Compound, Space group, System, Functional, Cell volume per atom [Å³ per atom], experimental value
ordered LiTa0.5Nb0.5S3, R3, -, PET-MAD-S 1.6 (machine-learned potential), 19.1, -
ordered Zr0.25Ti0.75Se2, P-4m2, -, GFN1-xTB (tight binding), 23.0, -
ZnSiN2, P3m1, -, AM05, 10.5, -
Pd2Si, P63/mmc, -, DFT (PBEsol), 13.9, Pd2Si (P-62m): volume = 13.94 Å³/atom (diffraction)
Zn2SnMgO4, P-42m, -, DFT (PBE), 14.0, -
sulvanite-type TaCu3Se4, -, -0.5% uniaxial strain along [111], PET-OMat-S (machine-learned potential), 23.3, -
AuLiB2C2, Imm2, -, PET-OMAD-S (machine-learned potential), 9.6, -
Ti2CuAl, P4/mmm, -, DFT (r2SCAN), 15.1, -
Mg3ZnO4, Pm-3m, +0.8% biaxial strain in the (001) plane, DFT (LDA), 9.4, -
Al4CuRh, I422, +2% uniaxial strain along [001], PET-OMAD-S (machine-learned potential), 15.0, -
ReRu4Ir3, P3m1, -, MACE-MPA-0 (machine-learned potential), 14.2, -
GeSn2N4, P2_1/m, +2% uniaxial strain along [001], AM05, 15.6, -
Mg2HfSnO6, Fm-3m, at 4.5 GPa, SevenNet-l3i5 (machine-learned potential), 12.9, -
NaBaZrBiO6, P42/mmc, -, DFT (PBE), 14.9, -
Ga3Te2S, P-3m1, P-3m1 order with 17% unlike pairs, PET-MAD-S 1.6 (machine-learned potential), 22.8, -
ordered In0.375Al0.625Sb, P3m1, -, DFT (r2SCAN), 31.6, -